Calculated properties

Au2InGa2 (space group P63/mmc) | PET-OMAD-S (machine-learned potential) | V/N: 19.9 Å³/atom
Al5BN6 (space group P-62m) | rVV10 | V/N: 12.6 Å³/atom
Mg2AgLa (space group Fm-3m) | PET-OMAD-S (machine-learned potential) | V/N: 23.6 Å³/atom
B8N4As3P (space group R3m) | GFN1-xTB (tight binding) | V/N: 9.6 Å³/atom
rock-salt LiCl (space group Fm-3m) | PBE+D3(BJ) | V/N: 16.1 Å³/atom; vs expt.: volume 17.00 Å³/atom (diffraction)
TaNb2Si6 (space group C222) | DFT (PBE) | V/N: 14.7 Å³/atom
Sn2Ge2TeS5 (space group P21) | rVV10 | V/N: 27.4 Å³/atom
NaLiNb2O6 (space group R3) | DFT (PBEsol) | V/N: 11.3 Å³/atom
MgHgZn2S4 (space group Pm) | DFT (r2SCAN) | V/N: 21.8 Å³/atom
ZrMo2S6 (space group Cm) | optB88-vdW | V/N: 19.5 Å³/atom
BiVC2 (space group P63mc) | PET-OMat-S+D3(BJ) (machine-learned potential) | V/N: 16.2 Å³/atom
YNbO4 (space group P2/c) | SevenNet-l3i5 (machine-learned potential) | V/N: 12.7 Å³/atom; vs expt.: YNbO4 (C2/c): volume 12.22 Å³/atom (diffraction)
Ga2AlAs2Sb (space group P3m1) | DFT (PBEsol) | V/N: 24.7 Å³/atom
Ca2Ti2O5S (space group Amm2) | PBE+U | V/N: 14.5 Å³/atom
HfZrTiN3 (space group Imm2) | DFT (r2SCAN) | V/N: 11.1 Å³/atom
CdBiO2Cl (space group P21/m) | PET-MAD-S 1.6+D3(BJ) (machine-learned potential) | V/N: 18.5 Å³/atom; vs expt.: volume 18.65 Å³/atom (293 K, diffraction)
AlSe (space group C2/m) | rev-vdW-DF2 | V/N: 25.7 Å³/atom
SrTe2O6 (space group Cmcm) | DFT (r2SCAN) | V/N: 14.0 Å³/atom
Al2InGa3As4N2 (space group Cm) | DFT (PBEsol) | V/N: 18.7 Å³/atom
IrNiGe2 (space group Pmn21) | DFT (PBE) | V/N: 15.0 Å³/atom
Al2B3As5 (space group R3m) | PET-OMAD-S (machine-learned potential) | V/N: 17.1 Å³/atom
CdZn4Se5 (space group R3m) | PET-OMAD-S (machine-learned potential) | V/N: 23.5 Å³/atom
Li5NCl2 (space group R-3m) | r2SCAN+D3(BJ) | V/N: 13.1 Å³/atom
CdHgZn2Se4 (space group Pmm2) | PET-MAD-S 1.6 (machine-learned potential) | V/N: 25.8 Å³/atom